| formula | symmetry | system | expt. | theory | remark | calculated smallest direct gap [eV] |
|---|---|---|---|---|---|---|
| CdCN2 | R-3m | +1% biaxial strain in the (0001) plane | - | hybrid DFT (HSE06) | - | 3.638 |
| ilmenite-type MgGeO$_3$ | - | - | MgGeO3 (Pbca): optical gap = 5.68 eV (polycrystal, 295 K, diffuse reflectance) | hybrid DFT (HSE06) | - | 6.150 |
| tetragonal CdHg$_2$SnTe$_4$ | I-4 | same cell size and shape as CdHg$_2$ZnTe$_4$ | - | CAM-B3LYP | - | 3.796 |
| trigonal RbCaSbI$_6$ | P312 | +1.5% biaxial strain parallel to (0001) | - | DD-r2SCANH | - | 4.107 |
| triclinic Pb$_2$Hg$_4$Se$_3$S$_3$ | P1 | +2% biaxial strain parallel to (001) | - | GW (G₀W₀@HSE06) | - | 2.390 |
| AgGaP2Se5S | P1 | - | - | GW (G₀W₀@PBEsol) | - | 1.669 |
| triclinic K$_2$Sb$_2$STe$_2$Se | P1 | - | - | MS-B86bl | - | 1.481 |
| tetragonal BeCdO$_2$ | I-42d | -1% uniaxial deformation along [100] | - | hybrid DFT (HSE06) | - | 3.008 |
| orthorhombic MgZn$_2$SSe$_2$ | Imm2 | - | - | mBJ | - | 3.261 |
| monoclinic In$_2$GaAlP$_3$Sb | Cm | - | - | optB88-vdW | doubtful: the gap is so narrow that the bands may be crossed or inverted | 0.134 |
| tetragonal Bi$_3$O$_4$I | P4/mmm | - | - | BEEF-vdW | - | 1.743 |
| trigonal GaAl$_2$P$_2$As | P3m1 | uniaxial strain ∥ [11-20]: +2%, transverse dimensions constant | - | DFT (r2SCAN) | - | 1.835 |
| Ga6As5Sb | P-4m2 | - | - | DFT (LDA) | - | 0.213 |
| rhombohedral Li$_4$NCl | R-3m | (0001) plane strained biaxially by +1%, remaining dimensions unchanged | - | rev-vdW-DF2 | - | 1.759 |
| monoclinic Cd$_2$HgSeTe$_2$ | Cm | - | - | LAK | - | 0.588 |
| orthorhombic ScNbO$_4$ | Pnc2 | - | ScNbO4 (monoclinic wolframite-type, P2/c): band gap = 4.8 eV (powder, UV-vis diffuse reflectance) | evGW@r2SCAN | - | 5.874 |
| Mg2Cd2Hg2TeS5 | C2 | +1.5% uniaxial strain along [010] | - | DFT (r2SCAN) | - | 1.094 |
| Cd4HgZnSe6 | P3m1 | - | - | DFT (PBEsol) | doubtful: the gap is so narrow that the bands may be crossed or inverted | 0.109 |
| tetragonal Al$_7$NP$_6$ | I-4m2 | - | - | hybrid DFT (HSE06) | - | 2.216 |
| rhombohedral MgIn$_2$Se$_4$ | R-3m | - | - | mTASK | - | 1.892 |
| trigonal W$_2$Mo$_2$S$_7$Se | P3m1 | (0001) plane strained biaxially by +1.5%, remaining dimensions unchanged | - | SCAN0 | - | 2.446 |
| MgCd2Zn4O7 | Cm | +0.5% biaxial strain in the (001) plane | - | TASK | - | 2.186 |
| CsSbTe2 | R3m | - | - | HSE03 | - | 1.521 |
| tetragonal FrNa$_2$TaO$_4$ | I-42m | - | - | hybrid DFT (HSE06) | - | 4.848 |